MS2 run on filled skutterudite Fe4LaP12 finished: volume = 13.9 Å³ per atom [measured: volume = 14.13 Å³/atom (diffraction)]